DFT results

Formula & Space group & Case & Theory & Remark & Result & expt. \\
\hline
niobium diarsenide & C2/m & +1% uniaxial strain parallel to [100] & PBEsol & - & energy relative to the unstrained cell 1.617 meV/atom; uniaxial stress, positive in tension 3.035 GPa & - \\
manganese & Fm$\bar{3}$m & P = 4 GPa & PBE & doubtful & volume 10.6 Å³ per atom & Mn (I-43m) at ambient pressure: volume = 12.21 Å³/atom (298 K, diffraction) \\
LiAgCO$_{3}$ & Cc & - & PBEsol & - & mean electron effective mass 0.67 electron masses & - \\
Ti$_{12}$BCSi$_{4}$ & P$\bar{6}$2m & - & PBE & - & lattice constant a 6.758 Å; lattice constant c 6.579 Å; density 4.528 g/cm³; mean distance to the nearest neighbour 2.479 Å; shortest distance from Si to its first shell of neighbours 2.637 Å; longest distance from Si to its first shell of neighbours 2.646 Å & - \\
SnGeSi$_{6}$O$_{16}$ & C2 & biaxial ε$_{∥}$ = -2%, (010) plane & PET-OMat-S (machine-learned potential) & - & volume 15.4 Å³ per atom & - \\
HfTiGe$_{2}$ & Pmn2$_{1}$ & in the HfTiSi$_{2}$ lattice & PBE & - & mean distance to the nearest neighbour 2.572 Å; mean distance from the Ge site to its 9 nearest neighbours 2.664 Å & - \\
YSc & P-6m2 & +0.75% uniaxial strain along [0001] & PBEsol & - & density of states within about 0.2 eV of the Fermi level 1.939 states/eV per atom; mean Fermi velocity 2.546 10⁵ m/s; energy relative to the unstrained cell 0.544 meV/atom; uniaxial stress, positive in tension 0.614 GPa & - \\
rhombohedral Sb & R-3m & -2.25% biaxial strain in the (10-10) plane & PBEsol & doubtful: the k-mesh, or the interpolation on it, may be too coarse & density of states within about 0.2 eV of the Fermi level 0.110 states/eV per atom & - \\
sodium disilicate & P4/mmm & - & PBE & - & lowest optical phonon at the zone centre (negative if imaginary) 73.82 cm⁻¹ & - \\
gallium-I & - & - & PBEsol & without LO-TO splitting & highest zone-center phonon frequency 240 cm⁻¹ & highest zone-centre phonon = 246 cm⁻¹ (Raman scattering) \\
SnGe & F$\bar{4}$3m & - & PBEsol & - & formation energy 0.03 eV per atom & - \\
GeSiC$_{2}$ & R3m & biaxial ε$_{∥}$ = -1%, (11$\bar{2}$0) plane & PBEsol & - & theoretical band gap 1.23 eV & - \\
Fe$_{2}$OF$_{3}$ & Cmcm & - & PBE & not the ground state & largest spin moment on one atom 3.953 μB & - \\
GaAl$_{4}$As$_{4}$Sb & R3m & - & PBEsol & without LO-TO splitting & highest zone-center phonon frequency 369 cm⁻¹ & - \\
Mo$_{4}$Te$_{3}$S$_{5}$ & Cm & biaxially strained by -1.5% in the (100) plane, cell otherwise fixed & LDA & - & theoretical band gap 0.40 eV & - \\
Li$_{2}$Zn$_{3}$Te$_{4}$ & P$\bar{4}$3m & biaxial ε$_{∥}$ = -1.6%, (111) plane & PET-MAD-S 1.6 (machine-learned potential) & - & energy relative to the unstrained cell 2.867 meV/atom; mean in-plane stress, positive in tension -1.164 GPa & - \\